DFT results

Compound & Symmetry & System & Functional & Result & lab value \\
\hline
TiNiSi$_2$ & P4/mmm & +2% (001) biaxial strain & r2SCAN meta-GGA & density of states N(E) averaged over approximately E$_F$ ± 0.2 eV 0.425 states/eV per atom; average electron speed at the Fermi level 4.722 10⁵ m/s & - \\
rock-salt SrS & - & at p = 1.5 GPa & HSE06@PBE & calculated band-gap energy 3.50 eV & SrS (Fm-3m) at ambient pressure: band gap 4.1 eV \\